monoclinic Nb2NiGe2 [C2/m] was studied in PET-OMat-S (machine-learned potential), where its Voigt–Reuss–Hill shear modulus equals 74.70 GPa, its Young's modulus (Voigt–Reuss–Hill average) equals 196.1 GPa, its isotropic Poisson ratio (VRH) equals 0.312, its longitudinal sound velocity vl (polycrystalline) equals 5.721 km/s, its polycrystalline transverse sound velocity equals 2.988 km/s and its Debye temperature from elastic constants equals 399.4 K. Within r²SCAN+SOC, the (100) surface of BaCu2Si [Pmmn] (4.2 Å film) is found to have a calculated band gap of 0.00 eV. A tellurium atom occupying a copper lattice site (site 1 of 2) in enargite-type copper(I) tetrathiophosphate (1 of 12 replaced) was studied in DFT-r2SCAN, where its net μ_spin per cell equals 0.997 μB and its largest on-site spin moment equals 0.340 μB. Within SevenNet-0 (machine-learned potential), orthorhombic In2Al3P2As3 [Imm2] (remark: without LO-TO splitting) is found to have a highest optical phonon frequency at Γ of 382 cm-1. Within EAM (force field), the (100) surface of AgCu [P4/nmm] (4.3 Å film) is found to have a specific surface energy of 1.19 J m-2. the hexagonal YSc2Al6(10-10) surface [P6/mmm] (20.1 Å thick) was studied in HSE12s, where its electron work function equals 4.35 eV. Within DFT-PBEsol, a neutral Y vacancy (site 1 of 3) in Y7Rh3 [P63mc] (40-atom cell, Y-rich) is found to have a defect formation enthalpy ΔHf of 2.51 eV. Within DFT-HSE06, ZrTa2Ir2Ga2 [R-3m] (remark: doubtful: it includes the strain energy of another functional's geometry) is found to have an enthalpy of formation of -0.70 eV per atom. Within optPBE-vdW, a silver atom occupying a rhodium lattice site in C15 LaRh2 (1 of 16 replaced) (remark: doubtful: it includes the strain energy of another functional's geometry) is found to have an energy of substitution of 0.80 eV. orthorhombic Mn2Fe2CoPd2Ni [Fmmm] was studied in DFT-PBEsol, where its avg. distance from Mn to its 12 NNs equals 2.606 Å. Hf2ZrSnSe3S5 [P1] was studied in rev-vdW-DF2, where its enthalpy of formation equals -1.25 eV per atom. A neutral nickel vacancy in tetragonal Pd4NiAlP [P4/mmm] (supercell size: 28 atoms, reference: pure elements) was studied in DFT-r2SCAN, where its defect formation enthalpy ΔHf equals 0.76 eV. Within DFT-r2SCAN, cubic MnRhPtAl [F-43m] is found to have a density of electronic states g(E) within roughly 0.2 eV on either side of the Fermi level of 0.274 states/eV per atom, a mean carrier speed at the Fermi energy of 6.835 10⁵ m/s, a near-EF spin polarization of 41.73 % and a largest on-site spin moment of 3.969 μB. Within DFT (LDA), a (110) slab of Sr4RhAg2 (~13 Å thick, indexed on the ordered crystal's axes, outermost Sr replaced by Na) is found to have a density of electronic states g(E) within roughly 0.2 eV on either side of the Fermi level of 0.606 states/eV per atom. Within DFT-r2SCAN, the rhombohedral CuSiAsS(11-20) surface [R3m] (9.4 Å thick) is found to have an average nearest-neighbor distance of 2.211 Å, a film thickness (nucleus to nucleus) of 8.149 Å and a minimum distance between any two atoms of 2.073 Å. tetragonal Nb4Sn3 [I4/mmm] was studied in rev-vdW-DF2 (remark: doubtful: it includes the strain energy of another functional's geometry), where its enthalpy of formation equals -0.02 eV per atom. An antimony atom occupying a sulfur lattice site (next to 1 Li) in monoclinic Li2ThTl2S4 [C2/m] (1 of 16 replaced) was studied in GAM (remark: doubtful: it includes the strain energy of another functional's geometry), where its energy of substitution equals 3.21 eV. A substitutional gold dopant in tetragonal platinum [I4/mmm] (1 of 32 replaced) was studied in rMS-RPBEl (remark: doubtful: it includes the strain energy of another functional's geometry), where its energy of substitution equals 0.44 eV. Neutral antisite niobium on the cobalt sublattice in Heusler NbCo2Al (supercell size: 32 atoms, reference: pure elements) was studied in DFT-HSE06 (remark: doubtful: it includes the strain energy of another functional's geometry), where its defect formation enthalpy ΔHf equals 3.34 eV. Within DFT (LDA), A15 V3Sn [Pm-3n] is found to have a density of electronic states g(E) within roughly 0.4 eV on either side of the Fermi level of 1.408 states/eV per atom. A neutral nickel vacancy (site 2 of 3) in rhombohedral SrLa2Ni9 [R-3m] (36-atom simulation cell) was studied in HISS (remark: doubtful: the average over energy may be far from the value at the Fermi level itself, and can even change the other way), where its density of electronic states g(E) within roughly 0.4 eV on either side of the Fermi level equals 0.334 states/eV per atom. the tetragonal Ti3Nb2(001) surface [I4/mmm] (14.5 Å thick) was studied in DFT-r2SCAN, where its calculated band gap equals 0.00 eV. A tantalum atom occupying a molybdenum lattice site (site 1 of 3) in triclinic Mo3VS3Te5 [P1] (1 of 6 replaced) was studied in optB88-vdW (remark: doubtful: it includes the strain energy of another functional's geometry), where its energy of substitution equals -1.04 eV. As measured, undoped CaSnO3 (R-3) has a band gap of 4.4 eV (powder, optical absorption). Nb substituting for Sn in CaSnO3 [R-3] (1 in 8) was studied in r²SCAN+rVV10, where its calculated width of the largest electronic gap close to EF equals 3.634 eV and its calculated gap between the highest occupied and lowest unoccupied levels equals 0.097 eV.